Computed values

[HSE06+D3] In2ZnSe4 [No. 160]: unit-cell parameter a = 4.044 angstrom, lattice parameter c = 38.91 angstrom, crystal density = 5.521 g/cm³, mean nearest-neighbour distance = 2.559 angstrom, shortest Se–X distance (X in the first shell) = 2.416 angstrom, distance from Se to its farthest first-shell neighbor = 2.825 angstrom [experimental value: In2ZnSe4 (defect chalcopyrite, I-4): density = 5.44 g/cm³]
[hybrid DFT (HSE06)] chalcopyrite InCuTe2, biaxially strained by +1% in the (001) plane: unit-cell parameter a = 6.310 angstrom, lattice parameter c = 12.38 angstrom, crystal density = 5.845 g/cm³, mean nearest-neighbour distance = 2.668 angstrom, shortest Cu–X distance (X in the first shell) = 2.619 angstrom, distance from Cu to its farthest first-shell neighbor = 2.619 angstrom [experimental value: unstrained InCuTe2 (I-42d): a = 6.179, c = 12.36 Å; unstrained InCuTe2 (chalcopyrite, I-42d): density = 6.02 g/cm³]
[DFT (r2SCAN)] Zn6NiMn [No. 139]: unit-cell parameter a = 5.375 angstrom, lattice parameter c = 7.317 angstrom, crystal density = 7.948 g/cm³, mean nearest-neighbour distance = 2.638 angstrom, shortest Zn–X distance (X in the first shell) = 2.638 angstrom, distance from Zn to its farthest first-shell neighbor = 2.688 angstrom
[DFT (r2SCAN)] SnZnGePAs [No. 1], biaxially strained by -2% in the (001) plane: unit-cell parameter a = 3.871 angstrom, b-axis lattice constant = 4.714 angstrom, lattice parameter c = 6.290 angstrom, crystal density = 5.651 g/cm³, mean nearest-neighbour distance = 2.441 angstrom, shortest Sn–X distance (X in the first shell) = 2.577 angstrom
[r²SCAN+D3(BJ)] Sn3TaS8 [No. 164]: unit-cell parameter a = 3.587 angstrom, lattice parameter c = 23.74 angstrom, crystal density = 4.982 g/cm³, mean nearest-neighbour distance = 2.540 angstrom, shortest Ta–X distance (X in the first shell) = 2.511 angstrom, distance from Ta to its farthest first-shell neighbor = 2.511 angstrom
[DFT (r2SCAN)] LiNi5P [No. 123], +4.5% [110] uniaxial strain: unit-cell parameter a = 3.622 angstrom, lattice parameter c = 5.984 angstrom, crystal density = 7.014 g/cm³, mean nearest-neighbour distance = 2.296 angstrom, shortest Ni–X distance (X in the first shell) = 2.218 angstrom, distance from Ni to its farthest first-shell neighbor = 2.613 angstrom
[DFT (r2SCAN)] Zn4MgSe2Te3 [No. 160]: unit-cell parameter a = 4.236 angstrom, lattice parameter c = 52.30 angstrom, crystal density = 5.068 g/cm³, mean nearest-neighbour distance = 2.558 angstrom, shortest Se–X distance (X in the first shell) = 2.453 angstrom, distance from Se to its farthest first-shell neighbor = 2.547 angstrom
[DFT (r2SCAN)] Cu4MgCaSr2Sb4 [No. 12], biaxially strained by +0.5% in the (001) plane: unit-cell parameter a = 18.32 angstrom, b-axis lattice constant = 4.472 angstrom, lattice parameter c = 7.711 angstrom, crystal density = 5.682 g/cm³, mean nearest-neighbour distance = 2.785 angstrom, shortest Mg–X distance (X in the first shell) = 3.065 angstrom
[r²SCAN+rVV10] Pt2SnHfS8 [No. 10]: unit-cell parameter a = 6.237 angstrom, b-axis lattice constant = 3.587 angstrom, lattice parameter c = 11.22 angstrom, crystal density = 6.245 g/cm³, mean nearest-neighbour distance = 2.467 angstrom, conventional unit cell angle β = 90.61 degrees
[DFT (r2SCAN)] Sc3VRu4 [R-3m]: unit-cell parameter a = 4.444 angstrom, lattice parameter c = 21.78 angstrom, crystal density = 7.889 g/cm³, mean nearest-neighbour distance = 2.625 angstrom, shortest Ru–X distance (X in the first shell) = 2.598 angstrom, distance from Ru to its farthest first-shell neighbor = 3.294 angstrom
[DFT (PBEsol)] Al4Co3 [No. 139], biaxially strained by -0.75% in the (001) plane: unit-cell parameter a = 2.969 angstrom, lattice parameter c = 19.47 angstrom, crystal density = 5.510 g/cm³, mean nearest-neighbour distance = 2.411 angstrom, shortest Co–X distance (X in the first shell) = 2.362 angstrom, distance from Co to its farthest first-shell neighbor = 2.969 angstrom
[hybrid DFT (HSE06)] LiNbO3-type SnZnO3 [No. 161], biaxially strained by +1.5% in the (11-20) plane: unit-cell parameter a = 5.317 angstrom, lattice parameter c = 14.25 angstrom, crystal density = 6.720 g/cm³, mean nearest-neighbour distance = 2.016 angstrom, shortest O–X distance (X in the first shell) = 2.002 angstrom, distance from O to its farthest first-shell neighbor = 2.375 angstrom [experimental value: unstrained SnZnO3 (R3c): a = 5.262, c = 14.003 Å (powder)]